DFT results

HSE03 predicts that Ga2Al3As5 in Cm (-1.6% uniaxial strain along [100]) has a calculated direct gap Eg,dir of 1.937 eV, an energy relative to the unstrained structure of 2.456 meV per atom and a uniaxial stress (tension positive) of -2.137 GPa.

DFT-PBEsol predicts that RbHgScF₆ in P312, trigonal has a calculated direct gap Eg,dir of 3.402 eV.

DFT-HSE06 gives Fe2Al3Ga in C2 (+0.5% biaxial strain in the (001) plane) a calculated direct gap Eg,dir of 1.106 eV, an energy relative to the unstrained structure of 0.634 meV per atom and an avg. in-plane stress (+ = tension) of 1.621 GPa.

DFT-HSE06 gives Pb₂Sn₂Se₂STe in Cm, monoclinic (+3% biaxial strain in (001), no Poisson relaxation) a calculated direct gap Eg,dir of 0.820 eV, an energy relative to the unstrained structure of 13.78 meV per atom and an avg. in-plane stress (+ = tension) of 1.930 GPa.

DFT-HSE06 gives MgCdZnO₃ in P3̄m1, trigonal (uniaxial strain ε = -3% along [0001]) a calculated direct gap Eg,dir of 2.825 eV.

optPBE-vdW gives KAu (potassium auride) in Fm3̄m, cubic a calculated direct gap Eg,dir of 2.375 eV.

DSH predicts that Mg₂Cd₃S₄Se in R3m, rhombohedral (biaxially strained by +0.75% in the (101̄0) plane) has a calculated direct gap Eg,dir of 2.659 eV.

PBE0 gives BeNa₂I₃Br in Cm, monoclinic (keeping the BeAg₂I₃Br lattice) a calculated direct gap Eg,dir of 5.534 eV.

DD-RSH-CAM predicts that rock-salt CaO in Fm-3m (-0.8% biaxial strain in the (111) plane) has a calculated direct gap Eg,dir of 7.577 eV. Experimentally, unstrained CaO (NaCl structure, Fm-3m) has a smallest direct gap of 6.88 eV (2 K, at X).

WC predicts that BaSn2Te3 in P-3m1 (on the lattice of SrSn2Te3) has a calculated direct gap Eg,dir of 0.623 eV.

r2SCAN+rVV10 predicts that SnHf₂SiO₈ in Immm, orthorhombic has a calculated direct gap Eg,dir of 2.772 eV.

HSE06+D3(BJ) predicts that ordered InSe₀.₂₅S₀.₇₅ in Cm, monoclinic (biaxially strained by +1% in the (100) plane) has a calculated direct gap Eg,dir of 1.292 eV, an energy relative to the unstrained structure of 1.547 meV per atom and an avg. in-plane stress (+ = tension) of 0.929 GPa.

TPSSh gives Mg₃BN₃ (magnesium boron nitride) in P4/mmm, tetragonal (biaxially strained by -1% in the (001) plane) a calculated direct gap Eg,dir of 1.222 eV.

DFT (LDA) predicts that ordered Mg₀.₇₅Hg₀.₂₅Se in P4̄3m, cubic has a calculated direct gap Eg,dir of 1.377 eV.

WC predicts that Hf3ZrO8 in P-4m2 has a calculated direct gap Eg,dir of 4.386 eV.

GW (G0W0@r2SCAN) gives Ba₃HfZr₂O₉ in P3̄m1, trigonal (+1.12% shear, axes [0001] and [112̄0]) a calculated direct gap Eg,dir of 5.117 eV.

DFT-HSE06 gives Cu₂GeS₃ (copper germanium sulfide) in Cmc2₁, orthorhombic a calculated direct gap Eg,dir of 1.558 eV. As measured, Cu2GeS3 (Cc) has a band gap of 1.59 eV (exciton photoluminescence).

mBEEF gives CuGaSiO₄ in Imma, orthorhombic (remark: doubtful: the gap is so narrow that the bands may be crossed or inverted) a calculated direct gap Eg,dir of 0.019 eV.

HSE06+D3(BJ) predicts that BiInSe₃ in R3m, rhombohedral has a calculated direct gap Eg,dir of 1.138 eV.

DD-r2SCANH predicts that antifluorite dimagnesium carbide (biaxially strained by +3% in the (001) plane) has a calculated direct gap Eg,dir of 2.046 eV.

DFT-HSE06 predicts that Li₂SnGeSe₃S in Cm, monoclinic (biaxially strained by +1.6% in the (100) plane) has a calculated direct gap Eg,dir of 2.293 eV.

GW (G0W0@r2SCAN) predicts that MgZn2O3 in I4/mmm (at 4.5 GPa) has a calculated direct gap Eg,dir of 4.886 eV. Experimentally, MgZn2O3 (alloy, P63mc) has a band gap of 3.99 eV (film, optical transmission).

DFT-HSE06 gives PbHgSSe in P6₃mc, hexagonal (at 1 GPa) a calculated direct gap Eg,dir of 1.534 eV.

r2SCAN+rVV10 predicts that MgHg₄Se₂Te₃ in I4̄m2, tetragonal (remark: doubtful: the gap is so narrow that the bands may be crossed or inverted) has a calculated direct gap Eg,dir of 0.033 eV.